First-principles data

Mg₈Ni₃Rh (C2/m, no. 12); SevenNet-l3i5 (machine-learned potential); shear modulus (Hill average): 22.53 GPa; Young's modulus (Hill average): 59.29 GPa; highest zone-centre vibration of the computed cell: 275.9 cm⁻¹; energy of mixing from Mg2Rh and Mg2Ni in the I4/mmm structure: 4.446 meV/atom; Poisson's ratio (Hill average): 0.316; longitudinal speed of sound in a polycrystal: 4.657 km/s
Ge₂BiSbS₅ (R3m, no. 160); rVV10; shear modulus (Hill average): 15.06 GPa; Young's modulus (Hill average): 39.76 GPa; elastic constant C11: 71.94 GPa; elastic constant C12: 34.21 GPa; elastic constant C13: 22.61 GPa; elastic constant C33: 43.64 GPa
CsLiNiF₆ (P312, no. 149); PET-OMAD-S (machine-learned potential); shear modulus (Hill average): 11.76 GPa; Young's modulus (Hill average): 30.73 GPa; elastic constant C11: 40.59 GPa; elastic constant C12: 16.91 GPa; elastic constant C13: 17.67 GPa; elastic constant C33: 55.37 GPa
Ga₄SnBi₂Se (I4̄2m, no. 121); SevenNet-l3i5+D3(BJ) (machine-learned potential); shear modulus (Hill average): 6.50 GPa; Young's modulus (Hill average): 18.57 GPa; elastic constant C11: 54.60 GPa; elastic constant C12: 39.86 GPa; elastic constant C13: 37.12 GPa; elastic constant C33: 50.16 GPa
Ba₂AuO₂Br (R3̄m, no. 166); BLYP; shear modulus (Hill average): 13.42 GPa; Young's modulus (Hill average): 35.83 GPa; elastic constant C11: 59.76 GPa; elastic constant C12: 30.19 GPa; elastic constant C13: 22.18 GPa
MgCd₂Zn₅O₈ (P3m1, no. 156); PBEsol; shear modulus (Hill average): 32.57 GPa; Young's modulus (Hill average): 90.00 GPa; elastic constant C11: 168.7 GPa; elastic constant C12: 102.0 GPa; elastic constant C13: 98.69 GPa
LaAgOS (P4/nmm, no. 129); PBEsol; shear modulus (Hill average): 40.96 GPa; Young's modulus (Hill average): 105.7 GPa; elastic constant C11: 166.6 GPa; elastic constant C12: 58.50 GPa; elastic constant C13: 58.38 GPa
Cr₂In (I4/mmm, no. 139); PET-OMat-S (machine-learned potential); shear modulus (Hill average): 66.22 GPa; Young's modulus (Hill average): 157.7 GPa; elastic constant C11: 175.4 GPa; elastic constant C12: 22.13 GPa; elastic constant C13: 63.97 GPa; elastic constant C33: 116.0 GPa
ordered Mg₀.₇₅Hg₀.₂₅S (Cmmm, no. 65); PBEsol+D3(BJ); shear modulus (Hill average): 44.85 GPa; Young's modulus (Hill average): 114.7 GPa; Poisson's ratio (Hill average): 0.278; longitudinal speed of sound in a polycrystal: 5.598 km/s; transverse speed of sound in a polycrystal: 3.103 km/s
Rb₂TlInBr₄ (P2/m, no. 10); PBEsol; shear modulus (Hill average): 6.83 GPa; Young's modulus (Hill average): 18.11 GPa; Poisson's ratio (Hill average): 0.326; longitudinal speed of sound in a polycrystal: 2.429 km/s; transverse speed of sound in a polycrystal: 1.235 km/s
AgBi₃O₆ (P2/m, no. 10); MACE-MPA-0 (machine-learned potential); shear modulus (Hill average): 23.86 GPa; Young's modulus (Hill average): 65.14 GPa; Poisson's ratio (Hill average): 0.365; longitudinal speed of sound in a polycrystal: 3.607 km/s; transverse speed of sound in a polycrystal: 1.663 km/s; elastic Debye temperature: 221.4 K
CaMg₃Bi₂N₆ (P1, no. 1); PBEsol; shear modulus (Hill average): 41.14 GPa; Young's modulus (Hill average): 108.5 GPa; Poisson's ratio (Hill average): 0.319; longitudinal speed of sound in a polycrystal: 5.270 km/s; transverse speed of sound in a polycrystal: 2.717 km/s
Al₇GaP₃As₄Sb (Pm, no. 6); PET-OMat-S+D3(BJ) (machine-learned potential); shear modulus (Hill average): 39.34 GPa; Young's modulus (Hill average): 100.2 GPa; highest zone-centre vibration of the computed cell: 435.9 cm⁻¹; energy of mixing from Ga8P3As4Sb and Al8P3As4Sb in the Pm structure: 1.231 meV/atom; Poisson's ratio (Hill average): 0.274; Vickers hardness (empirical estimate): 5.940 GPa
TaTiSiC₃ (P3m1, no. 156); PET-OMat-S (machine-learned potential); shear modulus (Hill average): 68.39 GPa; Young's modulus (Hill average): 181.2 GPa; elastic constant C11: 288.1 GPa; elastic constant C12: 95.81 GPa; elastic constant C13: 114.7 GPa; elastic constant C33: 333.4 GPa
ordered Pd₂Si₀.₇₅Ge₀.₂₅ (I4mm, no. 107); PET-OMat-S (machine-learned potential); shear modulus (Hill average): 37.48 GPa; Young's modulus (Hill average): 104.1 GPa; highest zone-centre vibration of the computed cell: 395.1 cm⁻¹; energy of mixing from Pd2Si and Pd2Ge in the P4/nmm structure: 2.774 meV/atom; Poisson's ratio (Hill average): 0.389; longitudinal speed of sound in a polycrystal: 4.735 km/s
TaTi₂Mo₃Al₂ (C2, no. 5); SevenNet-l3i5 (machine-learned potential); shear modulus (Hill average): 64.16 GPa; Young's modulus (Hill average): 170.8 GPa; Poisson's ratio (Hill average): 0.331; longitudinal speed of sound in a polycrystal: 5.595 km/s; transverse speed of sound in a polycrystal: 2.815 km/s; elastic Debye temperature: 374.1 K
BaCdSe₂O₆ (R3̄, no. 148); SevenNet-0+D3(BJ) (machine-learned potential); shear modulus (Hill average): 19.39 GPa; Young's modulus (Hill average): 52.26 GPa; elastic constant C11: 105.6 GPa; elastic constant C12: 57.96 GPa; elastic constant C13: 43.67 GPa; elastic constant C33: 55.12 GPa
Ga4N3P (Cm); PBEsol; shear modulus (Hill average): 78.42 GPa; Young's modulus (Hill average): 198.7 GPa; Poisson's ratio (Hill average): 0.267; Vickers hardness (empirical estimate): 11.84 GPa; longitudinal speed of sound in a polycrystal: 6.707 km/s; transverse speed of sound in a polycrystal: 3.784 km/s
BaSnO₃ (Cmcm, no. 63); PBEsol; shear modulus (Hill average): 65.99 GPa; Young's modulus (Hill average): 169.4 GPa; Poisson's ratio (Hill average): 0.283; longitudinal speed of sound in a polycrystal: 5.581 km/s; transverse speed of sound in a polycrystal: 3.069 km/s; vs observed: BaSnO3 (Pm-3m): Young's modulus = 244 GPa (ceramic, 298 K, 95% dense), longitudinal speed of sound = 6.373 km/s (polycrystal, 95% dense, ultrasonic pulse-echo); BaSnO3 (cubic, Pm-3m): shear modulus = 99.9 GPa (ceramic, 298 K, about 95% dense), Poisson's ratio = 0.22 (ceramic), transverse speed of sound = 3814 m/s, or 3.814 km/s (ceramic, about 95% dense, ultrasonic pulse-echo)
Mg₃HgS₃Te (Pmm2, no. 25); PBEsol; shear modulus (Hill average): 14.40 GPa; Young's modulus (Hill average): 39.48 GPa; Poisson's ratio (Hill average): 0.371; longitudinal speed of sound in a polycrystal: 4.152 km/s; transverse speed of sound in a polycrystal: 1.881 km/s
SrBi₂ZrO₆ (R3, no. 146); SevenNet-0 (machine-learned potential); shear modulus (Hill average): 12.71 GPa; Young's modulus (Hill average): 35.85 GPa; elastic constant C11: 110.3 GPa; elastic constant C12: 85.60 GPa; elastic constant C13: 40.13 GPa; elastic constant C33: 78.69 GPa
InB₂P₃ (P3m1, no. 156); SevenNet-0 (machine-learned potential) (remark: doubtful: the cell is unstable against strain in DFT); shear modulus (Hill average): 10.13 GPa; Young's modulus (Hill average): 29.12 GPa; elastic constant C11: 134.9 GPa; elastic constant C12: 96.35 GPa; elastic constant C13: 42.22 GPa; elastic constant C33: 97.71 GPa
Ba₂WO₅ (C2/c, no. 15); PBEsol; shear modulus (Hill average): 40.46 GPa; Young's modulus (Hill average): 105.4 GPa; highest zone-centre vibration of the computed cell: 827.7 cm⁻¹; Poisson's ratio (Hill average): 0.302; longitudinal speed of sound in a polycrystal: 4.532 km/s; transverse speed of sound in a polycrystal: 2.412 km/s
B4PAsSb2 (Pmm2); PBEsol; shear modulus (Hill average): 106.6 GPa; Young's modulus (Hill average): 249.3 GPa; Poisson's ratio (Hill average): 0.170; Vickers hardness (empirical estimate): 16.09 GPa; longitudinal speed of sound in a polycrystal: 7.031 km/s
Ta₂Ni₄Al₃Ga₃ (I4/mmm, no. 139); MACE-MPA-0 (machine-learned potential); shear modulus (Hill average): 63.29 GPa; Young's modulus (Hill average): 169.0 GPa; elastic constant C11: 251.7 GPa; elastic constant C12: 119.9 GPa; elastic constant C13: 148.8 GPa; elastic constant C33: 200.5 GPa
V₇Pt (Im3̄m, no. 229); MACE-MPA-0 (machine-learned potential); shear modulus (Hill average): 61.37 GPa; Young's modulus (Hill average): 167.8 GPa; elastic constant C11: 294.8 GPa; elastic constant C12: 167.1 GPa; elastic constant C44: 59.80 GPa; Poisson's ratio (Hill average): 0.367
ordered HgSe₀.₇₅Te₀.₂₅ (Cm, no. 8); MACE-MPA-0 (machine-learned potential); shear modulus (Hill average): 12.84 GPa; Young's modulus (Hill average): 34.61 GPa; Poisson's ratio (Hill average): 0.348; longitudinal speed of sound in a polycrystal: 2.721 km/s; transverse speed of sound in a polycrystal: 1.314 km/s; elastic Debye temperature: 137.7 K
ordered Na₀.₅Li₁.₅Se (P4̄m2, no. 115); PET-MAD-S 1.6+D3(BJ) (machine-learned potential); shear modulus (Hill average): 20.17 GPa; Young's modulus (Hill average): 50.48 GPa; elastic constant C11: 64.15 GPa; elastic constant C12: 18.88 GPa; elastic constant C13: 18.76 GPa; elastic constant C33: 63.65 GPa
BeZn₄Se₄Te (Imm2, no. 44); PBEsol; shear modulus (Hill average): 30.28 GPa; Young's modulus (Hill average): 78.46 GPa; Poisson's ratio (Hill average): 0.296; longitudinal speed of sound in a polycrystal: 4.424 km/s; transverse speed of sound in a polycrystal: 2.383 km/s
ordered TiIn₀.₅Al₁.₅ (Cmmm, no. 65); PET-OMat-S (machine-learned potential); shear modulus (Hill average): 61.52 GPa; Young's modulus (Hill average): 152.2 GPa; Poisson's ratio (Hill average): 0.237; longitudinal speed of sound in a polycrystal: 6.163 km/s; transverse speed of sound in a polycrystal: 3.617 km/s; elastic Debye temperature: 462.9 K
Ba₂NCl (R3̄m, no. 166); PBEsol; shear modulus (Hill average): 20.27 GPa; Young's modulus (Hill average): 53.04 GPa; elastic constant C11: 70.47 GPa; elastic constant C12: 31.09 GPa; elastic constant C13: 32.46 GPa
CsK₂P (Fm3̄m, no. 225); BEEF-vdW; shear modulus (Hill average): 5.76 GPa; Young's modulus (Hill average): 15.17 GPa; elastic constant C11: 20.91 GPa; elastic constant C12: 10.18 GPa; elastic constant C44: 6.04 GPa